formula  space group  case  functional  volume [Å³/atom]  experimental value
CoCr2MoB3  Cmcm, No. 63  -  GGA-PBE  9.2  -
TiHfPb2O6  Fm-3m, No. 225  -  r²SCAN  13.0  -
TiZrHf2S2Se6  Cm, No. 8  -  r²SCAN+D3(BJ)  23.8  -
ordered AlP0.5As0.5  R3m, No. 160  +2.4% biaxial strain parallel to (0001)  WC  22.4  -
CuPbTe2  P4/mmm, No. 123  -  LDA  26.7  -
α-Bi2Rh  -  -1.5% biaxial strain parallel to (001)  r²SCAN  24.4  unstrained Bi2Rh (P21/c): volume 24.14 Å³/atom (diffraction)
TiNaS2  R-3m, No. 166  -  GGA-PBEsol  17.5  volume 17.87 Å³/atom (diffraction)
GeSi6C7  I-4m2, No. 119  -3% biaxial strain parallel to (100)  GGA-PBE  10.2  -
GeSiO4  Cmmm  at 6 GPa  GGA-PBE  8.7  -
Co3Ru  R-3m, No. 166  -2% biaxial strain parallel to (0001)  SevenNet-l3i5 (machine-learned potential)  11.6  -
ordered Ga0.25Al0.75N  Cm, No. 8  -  PET-MAD-S 1.6 (machine-learned potential)  10.7  -
AlNb3C2  P6_3/mmc, No. 194  -  GGA-PBEsol  13.2  -
ScPt2In3  R3m  -  PET-OMat-S (machine-learned potential)  22.5  -
ordered Si0.125Ge0.875  Pmm2, No. 25  -  GGA-PBE  23.5  -
ordered WS1.5Se0.5  P2/m, No. 10  -  MACE-MPA-0+D3(BJ) (machine-learned potential)  18.4  -
CdZn4S4Se  R3m  -3.6% uniaxial strain along [11-20]  MACE-MPA-0 (machine-learned potential)  21.7  -